{"formula": "Yb3Si5 (ytterbium silicide)", "sg": "P31m, #157", "case": "In at the Si position (3-fold site), 1 in 15", "xc": "mBEEF", "remark": "doubtful", "density of states within about 0.4 eV of the Fermi level [states/eV per atom]": 0.377}
{"formula": "Mg2Cd2HgS5 (magnesium cadmium mercury sulfide)", "sg": "Cm, #8", "case": "(010) face, 4.1 Å film", "xc": "HISS", "ionization energy [eV]": 7.14}
{"formula": "MgHgS2 (magnesium mercury sulfide)", "sg": "R-3m, #166", "case": "Sb at the S position, 1 in 14", "xc": "HSE06", "remark": "doubtful: it includes the strain energy of another functional's geometry", "substitution energy [eV]": 2.83}
{"formula": "GeO3Sn", "sg": "R-3, #148", "case": "two-dimensional crystal, 1 layer", "xc": "HISS", "electron affinity [eV]": 1.46}
{"formula": "K2BC3N3", "sg": "Fdd2", "case": "(010) surface, 6.6 Å film", "xc": "PBEsol", "ionization energy [eV]": 3.91}
{"formula": "HfS2 (hafnium sulfide)", "sg": "C2/m, #12", "xc": "HSE06+D3(BJ)", "theoretical band gap [eV]": 1.51, "expt.": "HfS2 (P-3m1): band gap = 2.02 eV (300 K, transmittance and thermoreflectance)"}
{"formula": "intermetallic TaW6 (10-10)", "sg": "R-3, #148", "case": "6.8 Å film", "xc": "HSE06", "theoretical band gap [eV]": 0.00}
{"formula": "SnAl2O4", "sg": "Ama2", "case": "neutral Sn-on-Al antisite, 42-atom cell", "xc": "r²SCAN", "net spin moment of the cell [μB]": 1, "largest spin moment on one atom [μB]": 0.175}